Calculated properties

Compound & Space group & Case & Functional & Remark & Result & lab value \\
\hline
CoGaRe2 & Fm-3m, #225 & constrained to the Fe2CoGa lattice & PBE & - & electronic DOS in a window of about ±0.2 eV centered on the Fermi energy 1.253 states/eV per atom; average band velocity magnitude at E_F 2.605 10⁵ m/s; spin polarization around the Fermi energy -37.89 %; largest local spin magnetic moment μ_spin 0.668 μB & - \\
ZrWC2 & P-6m2 & +2.4% biaxial strain in the (0001) plane & PBE & - & electronic DOS in a window of about ±0.2 eV centered on the Fermi energy 0.633 states/eV per atom; average band velocity magnitude at E_F 2.927 10⁵ m/s & - \\
Cu2GaO4Sc & P-3m1, #164 & +1.5% (0001) biaxial strain & PBEsol & doubtful & hole effective mass m_h* harmonically averaged over directions 2.131 mₑ & - \\
AuAgGa2 & Fm-3m & at 3 GPa & revPBE & - & electronic DOS in a window of about ±0.2 eV centered on the Fermi energy 0.370 states/eV per atom; average band velocity magnitude at E_F 11.43 10⁵ m/s & - \\
CuInSe & Cmme, #67 & - & rSCAN & - & total density of states (TDOS) at E_F 0.193 states/eV per atom & - \\
ClCs & Pm-3m, #221 & -3% (110) biaxial strain & HSE06@PBE & - & calculated energy band gap 6.37 eV & unstrained ClCs (Pm-3m): band gap 8.0 eV \\
Co3Mn & R-3m, #166 & -1% (0001) biaxial strain & revPBE & - & net magnetic moment μ 2.01 μ_B/atom & unstrained Co0.75Mn0.25 (alloy, Fm-3m): saturation moment per atom 0.5 μB (magnetisation) \\
RuSiV & F-43m, #216 & - & PBEsol & - & a 5.659 angstrom; theoretical density 6.600 g/cm^3; mean nearest-neighbour distance 2.450 angstrom & - \\
Mo2CoS4 & C2/m & - & PBE & - & volume 15.2 A^3/atom & volume 15.82 Å³/atom (diffraction) \\
Mn2P2S3Te3 & - & 2D form, +1% in-plane biaxial strain & PBE & doubtful & work function 4.89 eV & - \\
AsIMg2 & R3m, #160 & [11-20] axis strained by +3%, remaining dimensions unchanged & LDA & - & calculated energy band gap 0.37 eV & - \\
TiWN2 & R-3m & - & LDA & - & electronic DOS in a window of about ±0.2 eV centered on the Fermi energy 0.523 states/eV per atom; average band velocity magnitude at E_F 6.055 10⁵ m/s & - \\
Cd5Hg3S4Se4 & R3m & - & PET-OMat-S (machine-learned potential) & without LO-TO splitting & highest phonon wavenumber at q = 0 (without LO–TO splitting) 270 1/cm & - \\
Mg2O6SiTi & R3, #146 & -2.4% strain applied along the [11-20] axis & rigid-ion Morse (force field) & - & volume 9.5 A^3/atom & - \\
AlGaIn4S3Se3 & Cm, #8 & -2% (001) biaxial strain & PBE+D3(BJ) & - & calculated energy band gap 1.48 eV & - \\
rocksalt PbSe & Fm-3m, #225 & - & PBEsol & - & theoretical density 8.364 g/cm^3; mean nearest-neighbour distance 3.051 angstrom; a 6.102 angstrom; mean distance d_avg of the 6 nearest atoms from the Se site 3.051 angstrom & density 8.269 g/cm³ (clausthalite, X-ray), a = 6.12 Å (rock-salt, 300 K) \\
BaCl2O2Zr & P4mm, #99 & at a pressure of 4 GPa & PBEsol & - & dilatation ΔV/V -8.207 % & - \\
4H-CSi & - & -1% (11-20) biaxial strain & PBE0@PBE & - & calculated lowest direct band-gap energy E_dir 5.083 eV & unstrained CSi (cubic, F-43m): smallest direct gap 6.0 eV (300 K) \\
Ti2SSe3 & P3m1 & - & PET-OMAD-S (machine-learned potential) & doubtful: it includes the strain energy of another functional's geometry & enthalpy of formation -1.20 eV/atom & - \\
C3PbSi2 & Imm2, #44 & +1.6% strain applied along the [010] axis & PBE & - & electron band mass 0.29 mₑ & - \\
cubic O3SrTi & - & - & r2SCAN+D3(BJ) & - & wavenumber of the lowest-lying optical phonon at the Brillouin zone centre (negative if imaginary) -50.13 1/cm & - \\
AsLi2PS6 & Cm, #8 & +2% (100) biaxial strain & HSE06@PBE & - & calculated energy band gap 2.55 eV & - \\
NiGe & P63/mmc & - & PBE & - & electronic DOS in a window of about ±0.2 eV centered on the Fermi energy 0.513 states/eV per atom; average band velocity magnitude at E_F 6.704 10⁵ m/s; E − E(Pnma) 24.06 meV per atom & - \\
MoN & P63/mmc, #194 & +2% (0001) biaxial strain, out-of-plane dimension fixed & PBE & - & electronic DOS in a window of about ±0.2 eV centered on the Fermi energy 0.434 states/eV per atom; strain energy per atom 18.55 meV per atom; mean biaxial stress (tension positive) 14.54 GPa & - \\